## Al<sub>3</sub>ScC<sub>3</sub> [P-6m2]
PET-OMat-S (machine-learned potential) results
elastic stiffness constant C<sub>11</sub>: 233.9 GPa
elastic stiffness constant C<sub>12</sub>: 127.0 GPa
elastic stiffness constant C<sub>13</sub>: 39.95 GPa
elastic stiffness constant C<sub>33</sub>: 252.2 GPa
elastic stiffness constant C<sub>44</sub>: -18.06 GPa

## rutile MnO<sub>2</sub>, -1.5% biaxial strain in the (001) plane
r2SCAN results
calculated lowest direct bandgap: 0.393 eV
observed: unstrained MnO2 (β, P42/mnm): band gap 0.26 eV

## CdZn7Te8 [R3m], +1% biaxial strain in the (0001) plane
PET-OMAD-S (machine-learned potential) results
strain energy: 1.642 meV atom⁻¹
average in-plane stress (tensile positive): 0.909 GPa

## Co<sub>3</sub>Mg<sub>2</sub>O<sub>5</sub> [I-4m2]
TPSS results
magnetic moment per atom: 0.79 μB per atom

## Ni<sub>20</sub>B<sub>6</sub>Sn<sub>3</sub> [Fm-3m], +1.5% uniaxial strain along [111]
PET-OMat-S (machine-learned potential) results
cell volume per atom: 10.5 Å³/atom
observed: unstrained Ni20B6Sn3 (Fm-3m): volume 10.26 Å³/atom (diffraction)

## AuNa<sub>3</sub>Br<sub>4</sub> [I4/mmm]
PBE results
crystal density: 4.558 g/cm3
average nearest-neighbor distance: 2.944 Å
lattice constant a: 5.986 Å
unit-cell parameter c: 11.91 Å
average Na-site bond length (6 nearest neighbors): 2.999 Å

## NbZr<sub>2</sub>AlO<sub>8</sub> [I-4], -2% uniaxial strain along [001]
r2SCAN results
strain energy: 4.326 meV atom⁻¹
uniaxial stress (tension positive): -6.304 GPa

## CuNiCo [I4mm]
PBEsol results
lattice constant a: 2.465 Å
unit-cell parameter c: 10.57 Å
crystal density: 9.365 g/cm3
average nearest-neighbor distance: 2.428 Å
minimum first-shell distance around Cu: 2.465 Å
longest Cu bond length in the first coordination shell: 2.518 Å

## P [Cmce]
PBE+D3(BJ) results
longest P bond length in the first coordination shell: 2.253 Å

## Ga2TeSe [R3m], -2.25% biaxial strain in the (0001) plane
MACE-MPA-0+D3(BJ) (machine-learned potential) results
lowest optical phonon frequency at Γ (imaginary shown as negative): 52.07 cm⁻¹

## Zn<sub>2</sub>CdMgS<sub>4</sub> [P3m1], -1.5% uniaxial strain along [11-20]
PBE results
⟨ε<sub>⊥</sub>⟩: 0.402 %

## FeB [Pnma], -1% uniaxial strain along [001]
PBEsol results
D(E) averaged from about 0.2 eV below to about 0.2 eV above E<sub>F</sub>: 0.783 states/eV per atom
spin polarization near the Fermi level: -77.90 %
maximum site-projected spin moment: 1.157 μ_B
strain energy: 0.998 meV atom⁻¹
uniaxial stress (tension positive): -4.362 GPa
observed: unstrained FeB (Pnma): ordered moment 1.1 μB (for Fe, 4 K, magnetisation)

## Pb<sub>2</sub>Sb<sub>2</sub>O<sub>5</sub> [P-3m1]
LDA results
cell volume per atom: 15.8 Å³/atom

## AlInTe<sub>3</sub> [R-3]
PBE results
remark: doubtful: it includes the strain energy of another functional's geometry
formation enthalpy: -0.27 eV per atom

## CrPS3 [C2/m]
LDA results
remark: doubtful: it includes the strain energy of another functional's geometry
formation enthalpy: -0.46 eV per atom

## Pb2HfZrO6 [P4/mmm], at 2 GPa
mBJ results
calculated lowest direct bandgap: 3.577 eV